rhombohedral PrAlO$_3$
functional: PBE0
lattice parameter a: 5.345 Å
c-axis lattice parameter: 12.964 Å
expt.: a = 5.334, c = 12.97 Å (rhombohedral, hexagonal cell)

NiTa2O6 [P42/mnm]
functional: AM05
lattice parameter a: 4.736 Å
c-axis lattice parameter: 8.991 Å
expt.: a = 4.722, c = 9.15 Å (tri-rutile, powder, diffraction)

kesterite Cu$_2$ZnGeSe$_4$
functional: r2SCAN0
lattice parameter a: 5.611 Å
c-axis lattice parameter: 11.033 Å
expt.: a = 5.61 Å (X-ray diffraction)

BiVO$_2$(SeO$_3$)$_2$ [P2$_1$/c]
functional: vdW-DF2
lattice parameter a: 7.005 Å
lattice parameter b: 7.330 Å
c-axis lattice parameter: 28.095 Å
β: 90.04 °

zinc-blende SiC
functional: LDA
lattice parameter a: 4.329 Å
expt.: a = 4.358 Å (β)

β-Ga$_2$O$_3$ [C2/m]
functional: PBE0
lattice parameter a: 12.273 Å
lattice parameter b: 3.041 Å
c-axis lattice parameter: 5.807 Å
β: 103.82 °
expt.: a = 4.982, c = 13.433 Å (298 K, on the paper's own axes)

GaSb
functional: optB88-vdW
lattice parameter a: 6.203 Å
expt.: a = 6.096 Å (zincblende, 300 K)

LaNiC$_2$ [Amm2]
functional: HSEsol
lattice parameter a: 3.935 Å
lattice parameter b: 4.500 Å
c-axis lattice parameter: 6.077 Å
expt.: a = 3.956, b = 4.563, c = 6.204 Å (on the paper's own axes)

inverse spinel MgFe$_2$O$_4$ [Imma]
functional: PBE0
lattice parameter a: 5.913 Å
lattice parameter b: 5.916 Å
c-axis lattice parameter: 8.347 Å

CuSiO$_3$·H$_2$O dioptase
functional: vdW-DF-cx
lattice parameter a: 14.615 Å
c-axis lattice parameter: 7.771 Å
expt.: a = 14.69, c = 7.85 Å

α-Zr [P6$_3$/mmc]
functional: HSEsol
lattice parameter a: 3.220 Å
c-axis lattice parameter: 5.094 Å
expt.: a = 3.232, c = 5.147 Å (alpha, close-packed hexagonal)

Mg$_2$Cu [Fddd]
functional: LAK
lattice parameter a: 5.251 Å
lattice parameter b: 9.025 Å
c-axis lattice parameter: 18.321 Å
expt.: a = 9.07 Å (oF48, on the paper's own axes)